Calculated properties

crystal	space group	system	theory	remark	result	experiment
SnGe2STe2	P3m1	at 1 GPa	r2SCAN-L	-	cell volume per atom 26.9 Å³ per atom	-
Cu₃LaB	Pm3̄m	-	GGA-PBEsol	-	lowest Γ-point phonon frequency excluding acoustic modes (imaginary reported as negative) -122.5 1/cm	-
W	-	-	MN15-L	-	theoretical E_gap 0.00 eV	band gap 0 eV (a metal, no gap)
Al₂CO	R3̄m	biaxially strained by +1% in the (112̄0) plane	HSE06 hybrid DFT	-	theoretical smallest valence-to-conduction band gap at the same k-point 1.610 eV; total energy per atom referenced to zero strain 2.674 meV/atom; mean in-plane stress (negative in compression) 4.274 GPa	-
ZnMg₂O₃	Cc	biaxially strained by -2.4% in the (001) plane	DD-r2SCANH	-	theoretical smallest valence-to-conduction band gap at the same k-point 5.956 eV	-
YRu2GaSi	I4mm	-	GGA-PBEsol	-	E_form -0.67 eV per atom	-
Al₂Co₂Ge	P3̄m1	-	GGA-PBEsol	-	E_form -0.45 eV per atom	-
SnPdAg	R3̄m	-	r2SCAN meta-GGA	-	calculated density 9.054 g/cm^3; mean distance to the closest neighbouring atom 2.714 Å; lattice constant a 4.402 Å; c 21.84 Å; mean bond length between the Pd site and its 11 nearest neighbours 2.845 Å	-
ordered Mg₀.₅Cd₀.₅Al₂O₄	F4̄3m	-	GGA-PBEsol	-	isotropic shear modulus μ (Hill approximation) 81.52 GPa; Young's modulus (Voigt–Reuss–Hill average) 213.9 GPa; ω_max(Γ) of the simulation cell 808.9 1/cm; excess enthalpy over a mechanical mixture of Fd3̄m CdAl₂O₄ and Fd3̄m MgAl₂O₄ 15.29 meV/atom; ν_H 0.312; polycrystalline longitudinal elastic wave velocity v_l 8.247 km s⁻¹	-
Mg₅HgCdS₇	R3m	-	MVS	-	theoretical smallest valence-to-conduction band gap at the same k-point 2.452 eV	-
PtMn₂Ge	P4/mmm	under uniaxial strain of -2.4% in the [100] direction	SCAN	-	net magnetic moment μ 1.99 μ_B/atom	-
AlB5P5As	Pm	-	GGA-PBEsol	-	incompressibility 137 GPa	-
TiTeS2	Pmn21	-	rVV10	-	E_form -0.92 eV per atom	-
In₂Zn₂Lu₃Y	I4mm	-	rVV10	doubtful: it includes the strain energy of another functional's geometry	E_form -0.37 eV per atom	-
ordered In₀.₇₅Al₀.₂₅P	I4̄2m	in the In₃AlAs₄ lattice	DFT-LDA	-	theoretical E_gap 0.58 eV	In0.75Al0.25P (alloy, P63mc): band gap 2.05 eV (nanostructure, 300 K, cathodoluminescence)
ordered Sn₀.₄₃₇₅Si₀.₅₆₂₅	R3m	-	GGA-PBEsol	-	incompressibility 61 GPa	-
Li2MgZnN2	R3m	+4.5% shear strain between [11-20] and [1-100]	PBEsol+U	-	theoretical E_gap 1.42 eV	-
SnZn₂Se₄	I4̄2m	-	M06-SX	-	theoretical E_gap 2.32 eV	-
InRu₃Si₂	P4/mmm	-	HSE06 hybrid DFT	-	theoretical E_gap 0.00 eV	-
PdSrO₃	C2/m	in the BaPdO₃ lattice	GGA-PBEsol	without LO-TO splitting	top zone-centre optical mode 583 1/cm	-
Y₂La₄O₉	P3̄m1	-	DFT-LDA	-	theoretical smallest valence-to-conduction band gap at the same k-point 3.761 eV	-
post-perovskite MgGeO₃	Cmcm	(010) plane strained biaxially by +2%, remaining dimensions unchanged	SCAN	-	total energy per atom referenced to zero strain 10.52 meV/atom; mean in-plane stress (negative in compression) 9.583 GPa	-
TiMnRhGe	F-43m	-0.8% biaxial strain in the (001) plane	HISS	-	theoretical smallest valence-to-conduction band gap at the same k-point 2.045 eV; total energy per atom referenced to zero strain 2.361 meV/atom; mean in-plane stress (negative in compression) -3.695 GPa	-
MoP₂	C2/m	12 GPa	GGA-PBEsol	-	cell volume per atom 13.5 Å³ per atom	-
TiO	P6̄2m	-	GGA-PBEsol	-	cell volume per atom 10.1 Å³ per atom	TiO (Fm-3m): volume 9.11 Å³/atom (diffraction)
RhMoZrHf	P4mm	6 GPa	PET-OMat-S (machine-learned potential)	-	cell volume per atom 17.4 Å³ per atom	-
TaRb₂CsSe₄	I4̄2m	-	r2SCAN meta-GGA	-	cell volume per atom 38.1 Å³ per atom	-
BiLi₂CsBr₆	R3̄	-	MS1	-	directionally averaged hole effective mass (harmonic mean) 2.631 m0	-
ZnV2O6	C2	+3.6% shear strain between [010] and [001]	GGA-PBEsol	-	lowest Γ-point phonon frequency excluding acoustic modes (imaginary reported as negative) 53.72 1/cm; mean electronic dielectric constant ε_∞ 4.612; zero-frequency electronic refractive index (directional average) 2.148	-
LiNa₂Sb	P6₃/mmc	-	GGA-PBEsol	doubtful	static relative permittivity 13.2	-
WZrHf₂N₄	Pmm2	-	HSE06 hybrid DFT	doubtful: it includes the strain energy of another functional's geometry	E_form -1.31 eV per atom	-
Sc₂MgC	R3̄m	-	MACE-MPA-0 (machine-learned potential)	-	isotropic shear modulus μ (Hill approximation) 27.02 GPa; Young's modulus (Voigt–Reuss–Hill average) 68.87 GPa; elastic stiffness c11 127.7 GPa; elastic stiffness c12 37.83 GPa; elastic stiffness c13 17.05 GPa; elastic stiffness c33 78.26 GPa	-